SnVPt2Se8 [P2/m] was studied in HSE06, where its computed electronic band gap equals 0.00 eV. Within GW (G0W0 from r2SCAN), ZnAl4As4S [R3m] (-1.2% (0001) biaxial strain) is found to have a computed electronic band gap of 2.12 eV. When unstrained Sr3V2O8 (R-3m) is measured, the band gap is 3.45 eV (powder, 295 K, UV-visible diffuse reflectance). Sr3V2O8 [C2] (-0.8% biaxial strain in the (001) plane) was studied in HSE06, where its computed electronic band gap equals 5.24 eV. Within HSE06, CuAl2S3I [Cm] (+4.5% uniaxial strain parallel to [100]) is found to have a computed electronic band gap of 2.68 eV.